Computed values

Compound	Symmetry	System	Theory	Remark	Result	experiment
C$_{14}$H$_{12}$Ag$_{2}$F$_{6}$N$_{4}$S$_{4}$	No. 2	-	optPBE-vdW	-	computed band gap 1.52 eV	-
Mo$_{2}$W$_{3}$Ta$_{2}$	No. 166	(0001) in-plane biaxial strain of -1%	EAM (force field)	-	energy relative to the unstrained cell 4.663 meV/atom; mean in-plane stress, positive in tension -4.596 GPa	-
MgY2FeO6	C2/m	at 6 GPa	PBEsol+U+SOC	-	density of states within about 0.2 eV of the Fermi level 0.510 states/eV per atom; largest spin moment on one atom 1.665 μB; largest orbital moment on one atom, in size 0.082 μB	-
CuTe (cupric telluride)	No. 136	-	r2SCAN meta-GGA	-	volume 25.2 Å³ per atom	CuTe (Pmmn): volume = 22.45 Å³/atom (diffraction)
ZnPd$_{4}$Co	No. 123	-	r2SCAN meta-GGA	doubtful: the cell isn't fully relaxed	formation energy -0.23 eV per atom	-
AgRu$_{3}$Ti$_{8}$	No. 123	-	HSE06 hybrid DFT	without LO-TO splitting	highest zone-center phonon 359 cm⁻¹	-
PdTi$_{2}$Sb$_{3}$	No. 115	-	PET-OMat-S (machine-learned potential)	-	bulk modulus 96 GPa	-
ZnMg$_{5}$S$_{2}$Te$_{4}$	No. 156	-	PET-MAD-S 1.6 (machine-learned potential)	-	formation energy -1.14 eV per atom	-
Ni$_{3}$PdFeRe$_{3}$	No. 99	-	HSE06 hybrid DFT	doubtful	volume 12.8 Å³ per atom	-
ZnH$_{12}$TeO$_{9}$	No. 146	-	HSE06 hybrid DFT	-	computed band gap 5.92 eV	-
C$_{8}$H$_{28}$F$_{10}$N$_{4}$O$_{2}$Ti$_{2}$	No. 14	P = 2.5 GPa	r2SCAN meta-GGA	not the ground state	volume 7.4 Å³ per atom	C8H28F10N4O2Ti2 (P21/c) at ambient pressure: volume = 8.26 Å³/atom (293 K, diffraction)
GaCr$_{6}$P	No. 200	-	vdW-DF-cx	-	density of states within about 0.2 eV of the Fermi level 0.664 states/eV per atom	-
Ru$_{6}$Nb$_{2}$Ta$_{3}$Cu	No. 99	-	DFT (PBEsol)	-	elastic constant C33 275.2 GPa; elastic constant C44 83.74 GPa; Poisson's ratio (Hill average) 0.369; longitudinal speed of sound in a polycrystal 5.154 km/s; transverse speed of sound in a polycrystal 2.349 km/s; elastic Debye temperature 319.2 K	-
K2TlPO4	Imm2	-1.5% biaxial strain in the (001) plane	DFT (PBEsol)	doubtful	hole mass (harmonic mean over directions) 1.225 m_e	-
Al$_{5}$Rh$_{2}$Mo	No. 8	-	r2SCAN meta-GGA	-	volume 14.5 Å³ per atom	-
CuVTi	No. 65	-	PET-OMat-S (machine-learned potential)	-	bulk modulus 132 GPa	-
L10 CoPt	P4/mmm	+4.5% biaxial strain in the (001) plane, other dimensions held	DFT (PBEsol)	-	computed band gap 0.00 eV	unstrained CoPt (phase not stated): band gap = 0 eV (metallic, no gap)
GaCo$_{2}$La$_{2}$	No. 166	-	r²SCAN+rVV10	-	density of states within about 0.2 eV of the Fermi level 1.228 states/eV per atom	-
Zr4Pt4SnGeSi2	Pm	+1.2% uniaxial strain along [001]	PBE0-1/3	-	computed band gap 2.53 eV	-
Al$_{2}$PdIr$_{2}$FeTi$_{2}$	No. 115	-	DFT (PBEsol)	-	magnetic moment 0.07 μB per atom	-
PbPd$_{7}$P$_{2}$	No. 139	(001) in-plane biaxial strain of -2.4%	r2SCAN meta-GGA	doubtful	density of states within about 0.2 eV of the Fermi level 0.395 states/eV per atom	-
PbCoRuO$_{6}$	No. 149	-2.25% [0001] uniaxial strain	r2SCAN meta-GGA	-	volume 11.8 Å³ per atom	-
AlCo$_{2}$Ta	No. 225	(110) in-plane biaxial strain of +1%	EAM (force field)	-	volume 13.8 Å³ per atom	-
C54 titanium digermanide	No. 70	(010) in-plane biaxial strain of -0.5%	PBEsol+DMFT	-	computed band gap 0.00 eV	unstrained TiGe2 (Fddd): band gap = 0 eV (metallic, no gap)